| crystal | symmetry | case | method | remark | result | lab value |
|---|---|---|---|---|---|---|
| wolframite-type NiMoO4 | P2/c | O migration by the vacancy mechanism, charge: -2, path: the easiest that leads in all three directions | r2SCAN+U on a learned potential's paths | - | activation energy for migration in all three dimensions 2.45 eV | - |
| tetragonal cadmium beryllium telluride CdBe₄Te₅ | #119 | (1110) facet, terminated by Te over CdBe₄Te₃ | r2SCAN+rVV10 | - | bulk CBM minus lowest unoccupied surface-state energy 0.23 eV; mean tensile surface stress (τ_11 + τ_22)/2 0.4 N/m | - |
| cubic calcium hafnium oxide Ca₆HfO₈ | #225 | O vacancy, 24e site (0.22, 0, 0) | DD-RSH-CAM | further charges may be stable | (2+/+) defect level above the top of the valence band 3.96 eV; (2+/+) defect level below the bottom of the conduction band 3.82 eV; (+/0) defect level above the top of the valence band 5.42 eV; (+/0) defect level below the bottom of the conduction band 2.36 eV | - |
| Co₀.₇₃₃Ir₀.₂₆₇Al | #221 | chemically disordered alloy | r²SCAN | - | average first-neighbour Co–Al interatomic distance 2.49 Å; average first-neighbour Ir–Al interatomic distance 2.54 Å | - |
| xenotime terbium phosphate | - | Tb interstitial, optimal growth conditions for forming the defect | r2SCAN with HSE06 band edges | further charges may be stable | formation energy (charge -3, Fermi level at VBM) 25.86 eV | - |
| alpha-gallium nitride | - | Cd-for-Ga substitution adjacent to a P-for-N substitution | HSE | Cd_Ga–P_N(+4) can rearrange into a lower defect; Cd_Ga–P_N(+4) may not be converged; Cd_Ga–P_N can rearrange into a lower defect | binding energy of the complex (energy cost of separating the pair) for (Cd_Ga–P_N)⁴⁺ from Cd_Ga⁺ + P_N⁺ + 2 h⁺ 2.55 eV | - |
| orthorhombic intermetallic La₃Pt₄Ga₄ | #71 | (011) facet, terminated by LaGa over Pt | r²SCAN | - | mean tensile surface stress (τ_11 + τ_22)/2 1.5 N/m | - |
| cubic yttrium oxide | #206 | Ca-for-Y substitution adjacent to a Ge-for-Y substitution | r²SCAN | some electrons of Ca_Y–Ge_Y(-3) may be the host's own; some electrons of Ge_Y(-2) may be the host's own | binding energy of the complex (energy cost of separating the pair) for (Ca_Y–Ge_Y)³⁻ from Ca_Y⁻ + Ge_Y²⁻ -0.36 eV | - |
| orthorhombic barium lanthanum copper selenide BaLaCuSe₃ | #62 | (101) facet, terminated by Cu over a half-occupied layer of Se and Se, from the bulk band edges | r2SCAN+rVV10 | - | conduction band minimum below the vacuum level 4.0 eV | - |
| cubic intermetallic NiCu₇ | #225 | - | r²SCAN | - | first-neighbor distance r(Cu–Cu) 2.52 Å; shortest Ni–Cu distance 2.52 Å | - |
| monoclinic calcium palladium germanide Ca₂Pd₆Ge | #12 | (110) facet, terminated by Pd over Ca | r²SCAN | - | surface energy 1.3 J m-2 | - |
| Ca4Mn2O7 | Cmce | (001) surface, ending in O over Ca2MnO2, from the bulk band edges | HSE | - | conduction band minimum below the vacuum level 1.8 eV | - |
| Ca2ZrTiSi2O10 | P-1 | interstitial H, in the growth that favours it most | r2SCAN with HSE06 band edges | further charges may be stable | E_form (E_F at midgap) -0.09 eV | - |
| SrV3O7 | Pnma | - | r2SCAN+U | - | volume per atom 14 Å³ per atom | SrV3O7 (Pmmn): volume = 13.45 Å³/atom (262 K, diffraction) |
| monoclinic calcium titanium fluoride CaTiF₅ | #15 | neutral F vacancy, Wyckoff site 8f, x = 0.23, y = 0.02, z = 0.62, F-rich chemical potential | r2SCAN+U | - | change in net magnetic moment 1 μ_B | - |
| hexagonal Ba₃Te₂O₉ | #194 | F-for-O substitution, Wyckoff site 12k, x = 0.16, y = 0.33, z = 0.09 | HSE | - | (+/-) defect level above the top of the valence band 2.78 eV; (+/-) defect level below the bottom of the conduction band 1.71 eV | - |
| Ge (germanium) | - | interstitial Pt diffusion, diamond-cubic, q = 0 | RPA+ on r2SCAN's orbitals | - | 3D migration barrier 0.47 eV | - |
| HfRhCu2 | I4/mmm | (101) surface, ending in half a plane of Hf over Cu | r²SCAN | - | WF 3.3 eV | - |
| La0.25Sr0.75Rh2Ge2 | I4/mmm | random alloy | r²SCAN | - | average first-neighbour La–Rh interatomic distance 3.41 Å; average first-neighbour La–Ge interatomic distance 3.27 Å; average first-neighbour Sr–Rh interatomic distance 3.42 Å; average first-neighbour Sr–Ge interatomic distance 3.29 Å | - |
| rhombohedral GeSb₂Te₄ (GST124) | #160 | - | r2SCAN+rVV10 | - | calculated band gap of the monolayer 0.51 eV; calculated lowest single-layer direct bandgap 0.63 eV | - |
| orthorhombic thallium chromium oxide TlCrO₃ | #62 | (100) facet, terminated by 2 O over TlO | r2SCAN+U | - | μ_loc (topmost Cr atoms) 2.28 μ_B | - |
| rhombohedral magnesium zinc bromide Mg₃ZnBr₈ | #166 | - | r2SCAN+rVV10 | - | monolayer thickness t (top to bottom atomic plane) 3.01 Å; layer strain upon isolation from the bulk 0.0 %; bulk interlayer spacing 6.27 Å; nearest atom-pair distance across the interlayer gap 3.92 Å | - |
| tetragonal erbium cobalt silicide ErCo₂Si₂ | #139 | neutral Co vacancy, in the cobalt-rich limit | r²SCAN | - | E_f (unrelaxed) 2.08 eV; ΔM_tot (excluding 4f moments) 0.0 μ_B | - |
| Rb2MoS4 | Pnma | (101) surface, ending in 2 S over Rb | r2SCAN+rVV10 | - | displacement of surface sulfur atoms away from the middle of the slab -0.05 Å | - |